α-cesium lead iodide (space group Pm-3m)
functional: DFT-PBEsol
formation enthalpy: -1.2 eV/atom
measured: CsPbI3 (Pnma): formation enthalpy = -538.9 kJ/mol (solution calorimetry in DMSO)

cubic perovskite barium zirconate, (110) biaxial strain, ε = +1.2%
functional: DFT-PBE
strain energy: 3.809 meV atom⁻¹
mean in-plane stress (negative in compression): 3.410 GPa

trigonal ScYCe2O6 (space group P3m1), external pressure of 2 GPa
functional: LAK
net magnetic moment μ: 0.2 μB per atom

triclinic GaAlIn2Se6 (space group P1)
functional: DFT-PBEsol
atomic volume: 27 Å³ per atom

β-MoSi2 (space group P6222), +3% biaxial strain in the (0001) plane
functional: HSEsol
calculated smallest valence-to-conduction band gap at the same k-point: 0.869 eV

orthorhombic MoNbCSi (space group Pmm2)
functional: DFT (LDA)
formation enthalpy: -0.1 eV/atom

HgZn7Te8 (space group Pm), +3% biaxial strain in the (010) plane
functional: DFT-r2SCAN
largest Zn–ligand distance in the first coordination shell: 2.737 Å
ε_zz (z normal to the (010) plane): -1.983 %

HgCd3S3Se (space group P3m1)
functional: HSE06@PBE
calculated band-gap energy: 0.9 eV

CsTlTiF6 (space group P3m1), -3% uniaxial strain along [11-20], other dimensions held
functional: DFT-PBEsol
remark: doubtful
directionally averaged hole effective mass (harmonic mean): 2.610 m0

tetragonal Al8CoLu2 (space group P4/mmm), external pressure of 6 GPa
functional: DFT-PBEsol
unit cell dimension a: 4.062 Å
c: 10.74 Å
mass per unit volume: 5.855 g/cm³
mean nearest-neighbour (NN) spacing: 2.656 Å
minimum first-shell distance around Co: 2.398 Å
largest Co–ligand distance in the first coordination shell: 2.398 Å

trigonal GaInN2 (space group P3m1), P3m1 chemical order, 12% hetero-pairs
functional: DFT (LDA)
remark: doubtful: the gap is so narrow that the bands may be crossed or inverted
calculated band-gap energy: 0.1 eV
measured: In0.5Ga0.5N (alloy, wurtzite, P63mc): band gap = 1.75 eV (film, 295 K, optical absorption)

trigonal tin dioxide (space group P3221)
functional: DFT-PBEsol
min. optical phonon freq. at Γ (imag. as negative): 96.25 cm⁻¹
average electronic part of the relative permittivity: 3.966
zero-frequency electronic refractive index (directional average): 1.992
measured: SnO2 (rutile, P42/mnm): electronic permittivity = 3.92 (low temperature), refractive index = 2 (approximate)

Co2NiGe6 (space group P-3m1)
functional: SevenNet-0 (machine-learned potential)
min. optical phonon freq. at Γ (imag. as negative): 49.31 cm⁻¹

WZr2TaSi4 (space group Pmmm)
functional: DFT-r2SCAN
average DOS within approximately ±0.2 eV of the Fermi level: 0.522 states/eV per atom

β-Si3N4 (space group P63/m), started as P63
functional: DFT (LDA)
K_0: 247 GPa
measured: bulk modulus = 225 GPa (β, ceramic, sintered with 2 wt% Al2O3 and 6 wt% Y2O3, over 99.5% dense)

monoclinic silicon (space group C2/m), [100] axis strained uniaxially by +2.4%
functional: DFT-PBEsol
atomic volume: 21 Å³ per atom
measured: unstrained Si (Fd-3m): volume = 20.02 Å³/atom (298 K, diffraction)

HfSSe, nanosheet
functional: DFT-PBE
effective mass of electrons: 0.38 m0

SnGeSe4, nanosheet, in-plane strain: +1.2%, biaxial
functional: DFT-PBE
directionally averaged hole effective mass (harmonic mean): 0.392 m0
strain energy: 2.789 meV atom⁻¹
average in-plane stress σ_2D (+ tensile, − compressive): 0.921 N/m

Li2GaAlO4 (space group C2/m), +3% biaxial strain in the (001) plane, other dimensions held
functional: HSE06@PBE
calculated band-gap energy: 5.9 eV

HgMg2Te3 (space group P3m1)
functional: PET-OMat-S (machine-learned potential)
single-crystal elastic constant C44: 9.78 GPa

rock-salt CdTe (space group Fm-3m), -2.25% uniaxial strain along [110]
functional: DFT-PBE
average DOS within approximately ±0.2 eV of the Fermi level: 0.430 states/eV per atom
average Fermi velocity: 5.500 10⁵ m/s

tetragonal VTaCu6Se8 (space group P-4m2), +2% biaxial strain in (001), no Poisson relaxation
functional: DFT-PBEsol
effective mass of electrons: 1.37 m0

beta-magnesium silicide
functional: PET-OMat-S (machine-learned potential)
K_0: 61 GPa
measured: bulk modulus = 55 GPa (Voigt average from measured stiffnesses)

orthorhombic Ga9Ni3La2 (space group Cmcm)
functional: DFT-PBE
formation enthalpy: -0.5 eV/atom

trigonal PbSi3Ge4 (space group P3m1), (0001) biaxial strain, ε = -4.5%
functional: DFT-PBEsol
unit cell dimension a: 3.831 Å
c: 27.81 Å
mass per unit volume: 5.468 g/cm³
mean nearest-neighbour (NN) spacing: 2.404 Å
minimum first-shell distance around Ge: 2.359 Å
largest Ge–ligand distance in the first coordination shell: 2.762 Å

monoclinic PdCoGe2 (space group P21)
functional: PET-OMat-S (machine-learned potential)
remark: without LO-TO splitting
ω_max(Γ): 241 cm⁻¹

CdZn2O3 (space group Imm2), +1.5% biaxial strain in the (100) plane
functional: DFT-PBE
unit cell dimension a: 3.318 Å
b: 10.35 Å
c: 4.887 Å
mass per unit volume: 5.763 g/cm³
mean nearest-neighbour (NN) spacing: 2.050 Å
minimum first-shell distance around Zn: 2.010 Å

hexagonal Zn5La (space group P6/mmm), (0001) biaxial strain, ε = -1.6%
functional: DFT-PBEsol
unit cell dimension a: 5.268 Å
c: 4.243 Å
mass per unit volume: 7.587 g/cm³
mean nearest-neighbour (NN) spacing: 2.682 Å
minimum first-shell distance around Zn: 2.610 Å
largest Zn–ligand distance in the first coordination shell: 2.634 Å
measured: unstrained Zn5La (CaCu5 type, P6/mmm): a = 5.427, c = 4.225 Å

orthorhombic AlGaZnO4 (space group Imma), (001) biaxial strain, ε = -0.5%
functional: DFT-PBEsol
unit cell dimension a: 5.746 Å
b: 5.819 Å
c: 8.290 Å
mass per unit volume: 5.417 g/cm³
mean nearest-neighbour (NN) spacing: 1.936 Å
minimum first-shell distance around Ga: 1.977 Å

trigonal Zn3SSeTe (space group P3m1)
functional: DFT-PBE
directionally averaged hole effective mass (harmonic mean): 0.207 m0
shear modulus (VRH average): 26.21 GPa
VRH Young's modulus: 67.67 GPa
single-crystal elastic constant C11: 93.75 GPa
single-crystal elastic constant C12: 35.17 GPa

trigonal GeSi5C5Sn (space group P3m1)
functional: DFT-PBEsol
unit cell dimension a: 3.226 Å
c: 16.70 Å
mass per unit volume: 4.324 g/cm³
mean nearest-neighbour (NN) spacing: 1.945 Å

trigonal Hg3Cd3S5Se (space group P3m1)
functional: MACE-MPA-0 (machine-learned potential)
shear modulus (VRH average): 14.03 GPa
VRH Young's modulus: 38.34 GPa
single-crystal elastic constant C11: 71.88 GPa
single-crystal elastic constant C12: 37.61 GPa
single-crystal elastic constant C13: 32.84 GPa
single-crystal elastic constant C33: 80.12 GPa